DFT results

| compound | space group | system | experiment | theory | remark | VBM depth below vacuum [eV] |
|---|---|---|---|---|---|---|
| rock-salt ZnO | Fm-3m, #225 | (001) facet, thickness t = 10.8 Å | ZnO (P63mc): ionisation energy = 7.92 eV | PBE+D3(BJ) | - | 5.2 |
| HfSSe | P3m1, #156 | 2D sheet, 4-layer | - | HSE06@PBE | doubtful: the k-mesh, or the interpolation on it, may be too coarse | 6.1 |
| Li2LuCl5 | I4/m, #87 | (100) facet, thickness t = 4.0 Å | - | DFT-LDA | - | 6.9 |
| AuAlSe2 | Pmn2_1, #31 | 2D sheet, 2-layer | - | HSE06@PBE | - | 5.2 |
| LiO4I | I4_1/a, #88 | 2D sheet, 2-layer | - | PBE0@PBE | - | 10.0 |
| Hg2ZnSeTe2 | Imm2, #44 | (100) facet, thickness t = 6.6 Å | - | PBE+D3(BJ) | - | 5.0 |
| Ca3H2I4 | I4/mmm, #139 | (100) facet, thickness t = 13.4 Å | - | r2SCAN meta-GGA | - | 6.4 |
| CuInO2 | P3m1, #156 | (11-20) facet, thickness t = 3.4 Å | - | DFT (PBEsol) | - | 5.1 |
| HgZnSe2 | P3m1, #156 | (11-20) facet, thickness t = 8.3 Å | - | PW91 | - | 5.7 |
| In3Ga2As5 | Cm, #8 | (010) facet, thickness t = 8.5 Å | - | DFT (PBE) | - | 4.9 |
| AsI3 | P-31m, #162 | 2D sheet, 2-layer | - | PBE+D3(BJ) | - | 6.1 |
| CaZn2As2 | P-3m1, #164 | (10-11) facet, thickness t = 9.7 Å | - | DFT (PBE) | - | 4.7 |
| Cd2ZnS2Se | I-4m2 | (100) surface, 8.1 Å film | - | PBE+D3 | - | 5.7 |
| GaAlO3 | R-3, #148 | (0001) facet, thickness t = 13.3 Å | - | DFT (PBEsol) | - | 6.7 |
| rhombohedral Bi2Se3 | R-3m, #166 | 2D sheet, 2-layer | - | r2SCAN meta-GGA | - | 5.8 |
| rock-salt AgCl | Fm-3m | (001) surface, 10.9 Å film | AgCl (Fm-3m): ionisation energy = 7.55 eV (UPS) | r2SCAN+rVV10 | - | 5.8 |
| β-Ge3N4 | P6_3/m, #176 | (0001) facet, thickness t = 4.6 Å | - | PBE0@PBE | - | 7.3 |
| rhombohedral MoS2 | - | 2D sheet, 3-layer | MoS2 (2H monolayer, P63/mmc): ionisation energy = 6.02 eV (monolayer, UPS) | rev-vdW-DF2 | doubtful | 5.6 |
| BiSbSe2Te | - | 2D sheet | - | vdW-DF-cx | - | 5.7 |
| Bi2O2Se | I4/mmm | (101) surface, 11.2 Å film | Bi2O2Se (I4/mmm): ionisation energy = 5.1 eV (n-type, valence band level) | DFT (PBE) | - | 4.6 |
| Li3PSe4 | I-42m | (100) surface, 14.9 Å film | - | RPBE+D3 | - | 5.3 |
| MoO3-II | - | 2D sheet, 3-layer | MoO3 (Pnma): ionisation energy = 9.5 eV | r2SCAN+rVV10 | - | 8.9 |
| Ga2AsSb | Pmc2_1, #26 | (010) facet, thickness t = 14.6 Å | - | vdW-DF-cx | - | 4.4 |
| rock-salt BaSe | - | (110) facet, thickness t = 11.6 Å | BaSe (cubic, Fm-3m): ionisation energy = 4.7 eV (298 K, photoelectric threshold) | DFT (PBEsol) | - | 3.8 |
| BiSb3Se2Te4 | - | 2D sheet | - | DFT (PBEsol) | - | 5.0 |
| Ge2Sb4Se3Te5 | Cm, #8 | 2D sheet, thickness 1 layer | - | rev-vdW-DF2 | doubtful | 5.9 |
| SnGe4C | P3m1, #156 | (11-20) facet, thickness t = 3.9 Å | - | optB88-vdW | - | 4.7 |
| Na3PSe4 | P-42_1c, #114 | (001) facet, thickness t = 11.2 Å | - | DFT (PBE) | - | 5.5 |
| Pb6S5Se | C2/m, #12 | (100) facet, thickness t = 19.2 Å | - | RPBE | - | 4.2 |
| Ga2AlSbAs2 | P3m1, #156 | (11-20) facet, thickness t = 4.1 Å | - | DFT (PBEsol) | - | 5.2 |
| MgSiN2 | R3m, #160 | (11-20) facet, thickness t = 9.3 Å | - | DFT (PBE) | - | 4.7 |
| Ga2AlAs3 | P3m1, #156 | (11-20) facet, thickness t = 10.0 Å | - | DFT (PBEsol) | - | 5.1 |